Simulation summary

compound, space group, system, expt., theory, remark, mean atomic volume [A^3/atom]
monoclinic Pb3MnSe2Te2, Pm, -, -, r²SCAN, not the ground state, 32
trigonal PdRb2C2, P-3m1, -1.5% biaxial strain parallel to (0001), unstrained PdRb2C2 (P-3m1): volume = 26.30 Å³/atom (diffraction), GGA-PBE, -, 27
tetragonal ZrHfSi2O8, I-4m2, at 10 GPa, -, PET-MAD-S 1.6 (machine-learned potential), -, 10
tetragonal Al3CuPd3Pt, P4mm, -, -, SevenNet-0 (machine-learned potential), doubtful: it relaxed to a cell whose proportions differ from the given one's by over 8%, 14
BaSrTi2O6, P4/mmm, +1.2% biaxial strain in the (110) plane, -, rigid-ion Morse (force field), -, 13
MnP-type platinum silicide, -, +1% biaxial strain parallel to (100), unstrained PtSi (Pnma): volume = 14.79 Å³/atom (diffraction), PET-OMat-S (machine-learned potential), -, 15
trigonal Ti2PbSiO8, P3m1, at 2 GPa, -, PET-OMAD-S (machine-learned potential), -, 24
tetragonal Ni4CoSi10, I4/mmm, -, -, GFN1-xTB (tight binding), -, 15
LiCuTi4S8, F-43m, +1% uniaxial strain along [111], -, r²SCAN, -, 18
hexagonal PdCo2Fe, P-6m2, -, -, PET-OMat-S (machine-learned potential), -, 12
HgZnS2, Cm, -0.75% biaxial strain in the (010) plane, -, r²SCAN, -, 22
tetragonal Bi2GaTl, P4/mmm, uniaxially strained by -1.6% along [100], -, PET-OMat-S (machine-learned potential), -, 29
orthorhombic SnNiCuAu, Pmm2, -, -, r²SCAN, -, 15
omega-phase titanium, -, -, Ti (P63/mmc): volume = 17.64 Å³/atom (diffraction), GGA-PBEsol, -, 16
trigonal ordered Sn0.5Ge0.5O2, P321, at 1 GPa, -, PET-OMAD-S (machine-learned potential), -, 20
tetragonal CuSiSb2, P4/mmm, at 6 GPa, -, PW91+SOC, -, 19
hexagonal silicon carbide (SiC), P63/mmc, -, "SiC (24-layer polytype, R3m): volume = 10.37 Å³/atom (diffraction)", GGA-PBE, -, 8
monoclinic HfGe2Si3N8, C2, -2% biaxial strain parallel to (001), -, r²SCAN, -, 11
trigonal SnCuAg2, P3m1, at 2.5 GPa, -, GGA-PBEsol, -, 17
rhombohedral TiAl2PbO6, R32, at 6 GPa, -, GGA-PBE, -, 10
orthorhombic Co2PbCO, Fmmm, -, -, PET-OMat-S (machine-learned potential), doubtful: it relaxed to a cell whose proportions differ from the given one's by over 8%, 16
hexagonal InAg, P-6m2, -2% biaxial strain parallel to (11-20), -, MACE-MPA-0 (machine-learned potential), -, 21
C15 Zn2Hf, -, -, volume = 16.34 Å³/atom (diffraction), MACE-MPA-0 (machine-learned potential), -, 16
TaNbO4, P21/c, +2.4% biaxial strain in the (100) plane, -, GGA-PBEsol, -, 12
tetragonal Ti2SnPb3O9, P4/mmm, -, -, GGA-PBE, -, 13
hexagonal AlBNAs, P-6m2, -, -, PBE+D3(BJ), -, 15
rhombohedral HfSSe, R3m, uniaxially strained by -1.2% along [1-100], -, PET-OMat-S+D3(BJ) (machine-learned potential), -, 22
monoclinic HfSiC2, Cm, -1% biaxial strain parallel to (001), -, LDA, -, 12
rhombohedral ordered InTe0.5S0.5, R-3m, -, -, LDA, -, 25
monoclinic WPb2O5, C2/m, -, -, GGA-PBEsol, -, 17
CoNi2Si6, Immm, -1.5% biaxial strain in the (001) plane, -, MACE-MPA-0 (machine-learned potential), -, 13
cubic zirconium oxide, Fm-3m, -, volume = 10.99 Å³/atom (diffraction), GGA-PBEsol, -, 11